According to PBE+D3(BJ), ordered In₀.₇₅Ga₀.₂₅Se₀.₇₅S₀.₂₅ (space group P3m1) ((0001) plane strained biaxially by -2.4%) has a unit-cell parameter a of 3.825 Å, a cell length c of 16.55 Å, a density of 5.412 g/cm³, an avg. NN distance rNN of 2.561 Å, a distance from sulfur to the closest atom in its first coordination shell of 2.522 Å and a maximum first-shell bond length around sulfur of 2.522 Å. According to PBEsol, V₂InTlO₆ (space group R3̄) (R3̄ configuration, 0% heteroatomic pairs) (remark: doubtful) has a unit-cell parameter a of 5.853 Å. According to PBEsol, SnLi₈O₆ (space group R3̄) (remark: doubtful) has a hole eff. mass (directional harmonic avg.) of 2.036 m_e. At the PET-OMat-S (machine-learned potential) level, Al₂W₃Ti₃C₄ (space group P3m1) (remark: without LO-TO splitting) shows a top zone-centre optical mode of 672 1/cm. According to EAM (force field), Mo₃Ti (space group Cmmm) has a volume of 16.0 Å^3/atom. According to r2SCAN, GeSc₂SeTe₃ (space group Imm2) (uniaxially strained by +1.6% along [010], zero transverse strain) has a computed band-gap energy of 0.49 eV. At the r2SCAN level, MnLiNa₃O₃ (space group Cc) shows a largest local magnetic moment (spin contribution) of 4.290 Bohr magnetons. According to PBEsol, KH₂PO₃Te (space group Cm) (+1.2% uniaxial deformation along [010]) has a me* of 0.59 m_e. According to PBEsol, ordered CdSn₀.₂₅Ge₀.₂₅Si₀.₅N₂ (space group P1) (using the Zn₄SnGeSi₂N₈ cell parameters) has an avg. NN distance rNN of 1.831 Å and a mean Cd-site bond distance (CN = 4) of 2.141 Å. When unstrained ZrGeO4 (I41/a) is measured, the volume is 10.41 Å³/atom (diffraction). According to PBEsol, scheelite ZrGeO₄ ((110) plane strained biaxially by +2.4%) has a volume of 10.7 Å^3/atom. At the HSE06@PBE level, ZrSi₃O₈ (space group R3m) shows a computed band-gap energy of 6.15 eV. At the PBEsol+SOC level, PbAuO₂ (space group P6₃/mmc) shows a DOS near EF (about ±0.2 eV) of 0.363 states/eV per atom. At the HSE06@PBE level, ordered MoS₁.₇₅Se₀.₂₅ (space group P3m1) (under 4 GPa pressure) shows a computed direct band gap of 2.035 eV. According to PBEsol, CrCuO₂ (space group C2/m) has a unit-cell parameter a of 4.922 Å, a b-axis length of 2.956 Å, a cell length c of 5.960 Å, a density of 5.851 g/cm³, an avg. NN distance rNN of 1.871 Å and an angle β between the conventional lattice vectors a and c of 105.0 °. At the r2SCAN level, Zr₂PbSrS₆ (space group Pmm2) shows a volume of 26.0 Å^3/atom. At the PBE level, Au₃La₂Sb (space group Pmm2) ((001) plane strained biaxially by +0.5%) shows a DOS near EF (about ±0.2 eV) of 0.537 states/eV per atom, a total energy per atom referenced to zero strain of 0.348 meV per atom and an average in-plane normal stress (+ tensile, − compressive) of 0.493 GPa.